Calculated properties

Within PBE+D3(BJ), Sn5SbAs6 [Cm] (-0.5% biaxial strain in the (100) plane) is found to have a calculated bandgap of 0.0 eV.

HfTi3Se5O3 [Pmm2, orthorhombic] (under an applied pressure of 3 GPa) was studied in r²SCAN, where its calculated bandgap equals 0.0 eV.

TaNb7C4N4 [C2] (+0.8% biaxial strain in the (001) plane) was studied in GGA-PBEsol, where its calculated bandgap equals 0.0 eV.

TaV4Si3 [I4/mcm] was studied in GGA-PBEsol, where its calculated bandgap equals 0.0 eV.

Bi2Te [P-3m1, trigonal] (keeping the Sb2Te lattice) was studied in HSE03 (remark: doubtful: the step to a band edge, which was taken from another method's bands, may not hold here), where its calculated bandgap equals 0.0 eV.

In the lab, GaAl2N3 (alloy, P63mc) shows a band gap of 4.87 eV (film, optical transmittance and reflectance). GaAl2N3 [P3m1, trigonal] was studied in HSE, where its calculated bandgap equals 4.3 eV.

ZnLu2O4 [I4/mmm, tetragonal] was studied in PBE+D3, where its calculated bandgap equals 0.8 eV.

TiNbN2 [P4/mmm] (+4.5% shear strain between [110] and [001]) was studied in GGA-PBEsol, where its calculated bandgap equals 0.0 eV.